| Crystal | Symmetry | Method | Remark | Result | experimental value |
|---|---|---|---|---|---|
| CsNaTlSb | R3m | r2SCAN+rVV10 | - | calculated least direct gap 1.19 eV; calculated band gap with spin-orbit coupling 0.60 eV | - |
| SrCaH4 | Pnma | HSE | - | calculated least direct gap 4.43 eV; calculated band gap with spin-orbit coupling 4.06 eV | - |
| BaSrCeCrO6 | P1 | HSE | - | calculated least direct gap 2.37 eV | - |
| Ag3TeF8 | C222 | HSE | - | calculated least direct gap 0.37 eV | - |
| Eu2Si5N8 | Pmn21 | r²SCAN | - | calculated least direct gap 0.61 eV | - |
| Rb2MoCl2F4 | C2/m | HSE | - | calculated least direct gap 2.61 eV | - |
| Ba3SbO6 | R-3 | HSE | - | calculated least direct gap 0.59 eV | - |
| CsNa2Be6(BO3)5 | C2 | GW (G0W0 from r2SCAN) | - | calculated least direct gap 7.87 eV; quasiparticle weight at valence top 0.81; quasiparticle weight at conduction bottom 0.89; calculated band gap with spin-orbit coupling 7.87 eV; calculated least direct gap with spin-orbit coupling 7.87 eV | - |
| HI3O8 | P21/c | r2SCAN+rVV10 | - | calculated least direct gap 2.90 eV; calculated band gap with spin-orbit coupling 2.81 eV | - |
| EuCuSeF | P4/nmm | HSE | - | calculated least direct gap 2.03 eV | - |
| Sr3CoRuO6 | C2/c | HSE | - | calculated least direct gap 2.21 eV | - |
| Rb2UPuO6 | Fm-3m | HSE | - | calculated least direct gap 3.22 eV | - |
| SrNiOsO6 | P312 | HSE | - | calculated least direct gap 1.23 eV | - |
| In2Sn3F8 | C2/c | r2SCAN+rVV10 | - | calculated least direct gap 3.00 eV; calculated band gap with spin-orbit coupling 2.86 eV | - |
| Ba5BiP2 | I4/mcm | HSE | - | calculated least direct gap 0.23 eV | - |
| (NH4)2NaRh(NO2)6 | Fm-3 | r²SCAN | - | calculated least direct gap 3.13 eV | - |
| Ga2Po5 | I4/m | HSE | - | calculated least direct gap 1.01 eV; calculated band gap with spin-orbit coupling 0.52 eV; calculated least direct gap with spin-orbit coupling 0.62 eV | - |
| Rb2KPuF6 | C2/m | HSE | - | calculated least direct gap 3.40 eV | - |
| Li2PtO3 | C2/m | HSE | - | calculated least direct gap 3.81 eV; calculated band gap with spin-orbit coupling 3.72 eV; calculated least direct gap with spin-orbit coupling 3.78 eV | band gap = 2.3 eV (UV-visible reflectance) |
| C13H14ClN3O2 | P21 | HSE | - | calculated least direct gap 4.46 eV; calculated band gap with spin-orbit coupling 4.42 eV | - |
| SrZrO3 | Cmcm | GW (G0W0 from r2SCAN) | - | calculated least direct gap 5.70 eV; quasiparticle weight at valence top 0.77; quasiparticle weight at conduction bottom 0.82; calculated band gap with spin-orbit coupling 5.69 eV; calculated least direct gap with spin-orbit coupling 5.69 eV | - |
| Sr2CaBi2 | P-3m1 | HSE | - | calculated least direct gap 0.52 eV; calculated band gap with spin-orbit coupling 0.31 eV; calculated least direct gap with spin-orbit coupling 0.31 eV | - |
| Tl3DyAs2O6 | P-3m1 | r²SCAN | 4f levels left out | calculated least direct gap 2.96 eV; calculated band gap with spin-orbit coupling 2.65 eV; calculated least direct gap with spin-orbit coupling 2.78 eV | - |
| SrNi2V2O8 | R-3 | HSE | - | calculated least direct gap 4.19 eV | - |